First-principles data

## hexagonal Sc3CoIr2Sn3 (P-62m, #189)
r2SCAN results
V/N: 18.1 A^3/atom

## trigonal Rb3SrHg2F9 (P-3m1, #164)
r2SCAN results
V/N: 19.6 A^3/atom

## monoclinic Rb3Cd2FeCl9 (C2/m, #12)
r²SCAN+U+rVV10 results
V/N: 26.5 A^3/atom

## orthorhombic BaCaZn10 (Pmmm, #47)
r2SCAN results
V/N: 18.4 A^3/atom

## hexagonal gold monocyanide (AuCN) (P6mm, #183)
r²SCAN+rVV10 results
V/N: 16.2 A^3/atom

## cubic Ba2TaWO6 (Fm-3m, #225)
r²SCAN+U results
V/N: 13.9 A^3/atom

## Al5As2PSe3 (Pmm2)
r2SCAN results
V/N: 23.6 A^3/atom

## TbPtGa (Pnma)
r2SCAN results
V/N: 19.5 A^3/atom
measured: volume 19.24 Å³/atom (diffraction)

## tetragonal Mo2FeGaN (P4/mmm, #123)
r2SCAN results
V/N: 12.7 A^3/atom

## hexagonal BaPt4B (P6/mmm, #191)
r2SCAN results
V/N: 17.4 A^3/atom

## monoclinic LiBa2B5O10 (P21/m, #11)
r2SCAN results
V/N: 11.7 A^3/atom

## orthorhombic NbAsPCl13 (Cmc21, #36)
r²SCAN+rVV10 results
V/N: 27.7 A^3/atom

## tetragonal Mg2MoPt9 (P4/mmm, #123)
r2SCAN results
V/N: 15.2 A^3/atom

## Ba3TiNb4O15 (P4bm)
r2SCAN results
V/N: 13.8 A^3/atom

## tetragonal MgTi2V (P4/mmm, #123)
r2SCAN results
V/N: 17.8 A^3/atom

## orthorhombic Fr2NaMnAs2 (Ibam, #72)
r²SCAN+rVV10 results
V/N: 31.9 A^3/atom

## tetragonal Sr2Ni3IrGe4 (P-4m2, #115)
r2SCAN results
V/N: 17.5 A^3/atom

## Ba6Bi2SbAt3 (C2/m)
r²SCAN+rVV10 results
V/N: 47.2 A^3/atom

## tetragonal Ca2ScRh4Sb3 (P-4m2, #115)
r2SCAN results
V/N: 20.8 A^3/atom

## monoclinic Na3Li2IrO6 (C2/m, #12)
r2SCAN results
V/N: 10.3 A^3/atom

## monoclinic NaCe2(PO4)3 (Cc, #9)
r2SCAN results
V/N: 12.7 A^3/atom

## monoclinic CsAcZnO3 (P21/m, #11)
r2SCAN results
V/N: 22.1 A^3/atom

## orthorhombic ZrV5Mo6 (Immm, #71)
r2SCAN results
V/N: 14.9 A^3/atom

## orthorhombic ZrZn4 (Imma, #74)
r2SCAN results
V/N: 15.9 A^3/atom